Calculated properties

When rock-salt niobium(III) nitride is calculated with GGA-PBE, the B0 is 306 GPa. When it is measured, the bulk modulus is 319 GPa (on a polycrystal).
We ran LDA on rhombohedral manganese metatitanate (MnTiO3) in R3c, No. 161 and found that its maximum local spin moment is 4.447 Bohr magnetons. As measured, MnTiO3 (R3c) has an ordered moment of 3.9 μB (for Mn, 2 K, neutron diffraction).
We ran PBE+D3(BJ) on Ti2SSe3 in P3m1 and found that its heat of formation is -1.2 eV per atom.
When AuCrTe2 in P-3m1 is calculated with rSCAN, the magnetic moment is 0.8 μ_B/atom.
We ran GGA-PBE on NaBiS2 in R-3m (+2.25% biaxial strain in the (0001) plane) and found that its energy difference ΔE with respect to the unstrained lattice is 6.688 meV/atom and its ⟨σ∥⟩ (tension positive) is 1.948 GPa.
We ran r²SCAN on cubic Os2Bi2O7 in Fd-3m, No. 227 and found that its heat of formation is -1.1 eV per atom.
We ran PBE+D3(BJ) on rhombohedral TaBiC2 in R3m, No. 160 and found that its harmonic mean of the directional hole effective masses is 0.684 mₑ.
When Sn2S3Se in P3m1 (at 1.5 GPa) is calculated with r2SCAN+D3(BJ), the average volume per atom is 23 Å³ per atom.
When trigonal Zn2SeTe in P3m1, No. 156 is calculated with GGA-PBE, the unit-cell parameter a is 4.212 Å, the c-axis lattice parameter is 6.915 Å, the density is 5.273 g/cc, the nearest-neighbor distance averaged over all atoms is 2.536 Å, the distance from selenium to the closest atom in its first coordination shell is 2.486 Å and the longest Se–neighbour distance in the first coordination sphere is 2.548 Å.
We ran GGA-PBE on trigonal Zn2Cd4S3Se3 in P3m1, No. 156 and found that its unit-cell parameter a is 4.168 Å, its c-axis lattice parameter is 20.63 Å, its density is 4.888 g/cc, its nearest-neighbor distance averaged over all atoms is 2.524 Å, its distance from sulfur to the closest atom in its first coordination shell is 2.356 Å and its longest S–neighbour distance in the first coordination sphere is 2.571 Å.
We ran LAK on Heusler Ru2MnSi (remark: not the ground state) and found that its calculated energy band gap is 0.0 eV.
We ran r2SCAN0 on Cu6Hg3As4S12 in R3 (+3% uniaxial strain along [0001], other dimensions held) and found that its calculated energy band gap is 2.0 eV.